First-principles data

[rev-vdW-DF2] HfZrSnTe6 (space group #148): V/N = 31 Å³ per atom
[PET-MAD-S 1.6 (machine-learned potential)] CdSiN2 (space group I-42d), +1.2% biaxial strain in the (001) plane: V/N = 12 Å³ per atom
[LDA] TlF (space group Fm-3m): V/N = 20 Å³ per atom; vs experimental value: TlF (Pma2): volume 21.63 Å³/atom (diffraction)
[PBEsol] Y2Cu4As5 (space group #139): V/N = 17 Å³ per atom
[r2SCAN] Rb2AgNiF6 (space group #225): V/N = 15 Å³ per atom
[PET-OMat-S (machine-learned potential)] VCo3 (space group #194), -1.5% biaxial strain in the (0001) plane: V/N = 11 Å³ per atom; vs experimental value: unstrained VCo3 (P6/mmm): volume 11.21 Å³/atom (diffraction)
[r2SCAN] HfTiV2N4 (space group #25), +0.8% uniaxial strain along [001]: V/N = 10 Å³ per atom
[TM] MgHg2Se3 (space group #9): V/N = 28 Å³ per atom
[PET-MAD-S 1.6 (machine-learned potential)] Ti2TaIr (space group #131): V/N = 16 Å³ per atom
[LDA] manganese telluride (MnTe) (space group #194), -2% biaxial strain in the (0001) plane: V/N = 21 Å³ per atom; vs experimental value: unstrained MnTe (P63/mmc): volume 25.25 Å³/atom (diffraction)
[PBEsol+SOC] WGaF6 (space group #216): V/N = 18 Å³ per atom
[PBEsol] barium metasilicate (BaSiO3) (space group #19): V/N = 16 Å³ per atom
[PBEsol] Mg3La4Ge (space group #123), +0.5% biaxial strain in the (110) plane: V/N = 29 Å³ per atom
[PBEsol] AgCuAu2Sn2 (space group #71), -1% uniaxial strain along [100]: V/N = 19 Å³ per atom
[LDA] Hf2CS MAX phase: V/N = 14 Å³ per atom
[PBEsol] AgPd5AlGa (space group I4mm): V/N = 15 Å³ per atom
[r2SCAN] LiCrSe2 (space group R-3m): V/N = 18 Å³ per atom
[PBEsol] MgHfRh4Zn2 (space group #107): V/N = 14 Å³ per atom
[LDA] MgZrIn (space group #129): V/N = 21 Å³ per atom
[SevenNet-l3i5 (machine-learned potential)] Li2YScTe4 (space group #74): V/N = 27 Å³ per atom
[HISS] β-tungsten oxide (W10O29) (remark: doubtful: the cell isn't fully relaxed): V/N = 14 Å³ per atom; vs experimental value: volume 13.67 Å³/atom (diffraction)
[HSE06] LaIrGa2 (space group #63): V/N = 21 Å³ per atom
[PBEsol] Cu2TiS3 (space group #9): V/N = 18 Å³ per atom
[PBEsol] Hf2MoSiC4 (space group #156), P3m1 order with 10% unlike pairs: V/N = 13 Å³ per atom
[r²SCAN+D3(BJ)] CI3F3Si (space group #12): V/N = 29 Å³ per atom
[r2SCAN] Hf2Nb2B3 (space group #12): V/N = 15 Å³ per atom
[PBEsol] Fe2Pt3Cu2 (space group C2/m): V/N = 13 Å³ per atom
[HSE12] MAX-phase V2GaC: V/N = 11 Å³ per atom
[PBEsol] Mn3Pt7 (space group #12), spins ferromagnetic: V/N = 14 Å³ per atom
[PBEsol] ordered Sn0.875Si0.125 (space group #115): V/N = 33 Å³ per atom
[PET-OMat-S (machine-learned potential)] BeMg2SeTe2 (space group Imm2), +1.2% biaxial strain in the (010) plane: V/N = 28 Å³ per atom
[PBEsol] Au3Bi (space group #139): V/N = 20 Å³ per atom